Calculated properties

## α-CTa2, -3.6% biaxial (0001) strain at constant perpendicular cell length
DFT (PBEsol) results
ρ(300 K): 12.4 μΩ cm
measured: unstrained CTa2 (P-3m1): resistivity = 49 μΩ cm (293 K)

## hexagonal NZr (P63/mmc)
r2SCAN meta-GGA results
ρ(300 K): 18.2 μΩ cm
measured: NZr (cubic (A1), Fm-3m): resistivity = 13.6 μΩ cm

## hexagonal MoN3Nb2 (P-6m2)
r2SCAN meta-GGA results
ρ(300 K): 52.4 μΩ cm

## AuCu3-type In3Y (Pm-3m), pressure: 8 GPa
r2SCAN meta-GGA results
ρ(300 K): 10.1 μΩ cm
measured: In3Y (Pm-3m) at ambient pressure: resistivity = 8 μΩ cm (single crystal, 295 K, four-wire resistance)